Simulation summary

antifluorite lithium selenide (111) surface (space group Fm$\bar{3}$m), d$_{slab}$ = 3.4 Å
functional: PBEsol+D3(BJ)
ionization potential: 4.33 eV

KO$_3$Br (11$\bar{2}$0) surface (space group R3m), d$_{slab}$ = 15.1 Å
functional: DFT-PBEsol
ionization potential: 6.38 eV

Bi2Sb2Se3Te3, sheet
functional: DFT-PBE
remark: doubtful
ionization potential: 5.60 eV

zinc blende ZnS (110) surface (space group F$\bar{4}$3m), d$_{slab}$ = 9.5 Å
functional: r²SCAN+rVV10
ionization potential: 6.29 eV
experiment: ionisation energy = 7.5 eV ((110) face, photoemission)

NaYAsBr (space group R3m), (11-20) surface, 8.2 Å film
functional: r²SCAN+rVV10
ionization potential: 4.41 eV

GaAl$_2$As$_3$ (010) surface (space group Imm2), d$_{slab}$ = 12.2 Å
functional: DFT-PBE
ionization potential: 5.15 eV

monoclinic indium monoselenide, two-dimensional (2D) nanosheet, 4L
functional: HSE06@PBE
ionization potential: 5.78 eV

In$_2$AlP$_2$Sb (010) surface (space group Imm2), d$_{slab}$ = 4.2 Å
functional: DFT-PBEsol
ionization potential: 4.55 eV

GeTiO$_3$, Li-for-Ge substitution (Li$_{\mathrm{Ge}}$) in a sheet, 1 out of 6
functional: DFT-PBE
remark: doubtful
ionization potential: 5.46 eV

zinc blende ZnTe (110) surface, d$_{slab}$ = 10.6 Å
functional: DFT-HSE06
ionization potential: 5.59 eV
experiment: ionisation energy = 5.76 eV ((110) face)

Ge$_2$STe (010) surface (space group Cm), d$_{slab}$ = 12.1 Å
functional: DFT-PBE
ionization potential: 4.98 eV

K2NiF4-type barium orthoplumbate (001) surface, d$_{slab}$ = 13.3 Å
functional: PBE+D3(BJ)
ionization potential: 3.99 eV